Computed values

Bi6WO12 in R-3, no. 148 (under +3% shear between [1-100] and [11-20]) was studied in r²SCAN, where its static permittivity equals 51.4.
MgCd4ZnO6 in Pm, no. 6 was studied in GGA-PBEsol, where its energy of formation equals -1.27 eV/atom.
Within GGA-PBEsol, RbLuO2 in P6_3/mmc, no. 194 is found to have a bulk modulus of 92 GPa.
body-centered cubic sulfur hexafluoride was studied in r²SCAN+D3(BJ) (remark: doubtful: two programs disagree under rVV10), where its volume equals 13.7 Å³/atom. Measurements on SF6 (C2/m) find a volume of 12.64 Å³/atom (diffraction).
Within LC-ωPBE, HfTi2GeO8 in Cmm2, no. 35 is found to have a calculated band gap of 8.79 eV.
Within SCAN+rVV10, Ba2AuAs in R-3m, no. 166 is found to have an energy of formation of -1.08 eV/atom.
hexagonal yttrium oxide in P-3m1, no. 164 (under +3.6% shear between [0001] and [11-20]) was studied in r²SCAN+D3(BJ) (remark: without LO-TO splitting), where its top optical phonon equals 519 cm-1. In experiments on unstrained Y2O3 (Ia-3), the highest zone-centre phonon is 592 cm⁻¹ (powder, Raman).
LaCu4Ag2 in I4/mmm, no. 139 was studied in PET-OMAD-S (machine-learned potential), where its lowest optical phonon at the zone centre (negative if imaginary) equals 42.45 cm⁻¹.
Within r²SCAN, AgHg2AlSe4 in I-42m is found to have a volume of 27.0 Å³/atom.
Within PET-OMat-S (machine-learned potential), IrSiGe in Pmn2_1, no. 31 is found to have a bulk modulus of 148 GPa.
Cs5AuO2S in P4/mmm, no. 123 was studied in r²SCAN, where its mean electron mass equals 1.00 m_e.
Within HSE, BeIn2SnAs2P2 in C2 (at 1 GPa) is found to have a lowest optical phonon at the zone centre (negative if imaginary) of 75.19 cm⁻¹.
Within GGA-PBEsol, K5AuO2S in P4/mmm is found to have a volume of 27.0 Å³/atom.
ordered Ta0.75Nb0.25W in Cmmm, no. 65 was studied in r²SCAN, where its phonon-limited resistivity at 300 K equals 7.3 μΩ cm.
MgSc2Rh in P4mm, no. 99 (at 6 GPa) was studied in HSE, where its density of states within about 0.2 eV of the Fermi level equals 0.338 states/eV per atom, its spin polarisation near the Fermi level equals 50.38 % and its largest spin moment on one atom equals 0.593 μB.
Within GGA-PBEsol, CsKTiF6 in P312, no. 149 is found to have a mean electronic relative permittivity of 2.033, a long-wavelength refractive index (mean over directions) of 1.426 and a birefringence (extraordinary less ordinary index) of -0.022.
Within r²SCAN, HfPdNiAl in P63mc is found to have a volume of 15.5 Å³/atom.
KIF2 in P6_3/mmc, no. 194 was studied in PET-MAD-S 1.6 (machine-learned potential), where its lowest optical phonon at the zone centre (negative if imaginary) equals -37.94 cm⁻¹.
Within HSE, CaInN in P4/nmm, no. 129 (at the lattice parameters of SrInN) is found to have a density of states within about 0.2 eV of the Fermi level of 0.114 states/eV per atom.
Sr3PbO4 in Amm2, no. 38 ((100) plane strained biaxially by +3%) was studied in r²SCAN, where its lattice constant a equals 5.056 Å, its lattice constant b equals 7.629 Å, its lattice constant c equals 7.534 Å, its density equals 6.103 g/cm³, its mean distance to the nearest neighbour equals 2.439 Å and its shortest distance from Pb to its first shell of neighbours equals 2.274 Å.
Within LAK, ScTaAl4 in F-43m is found to have an energy of formation of -0.43 eV/atom.
BaSrAlGe in Amm2, no. 38 was studied in GGA-PBEsol (remark: without LO-TO splitting), where its top optical phonon equals 261 cm-1.
CrB-type NbB in Cmcm (-1.6% biaxial strain in the (001) plane) was studied in HSE, where its lowest optical phonon at the zone centre (negative if imaginary) equals 229.2 cm⁻¹.
Within r²SCAN, Nb3WO8 in Pm-3m (+0.8% uniaxial strain along [111]) is found to have a volume of 10.1 Å³/atom.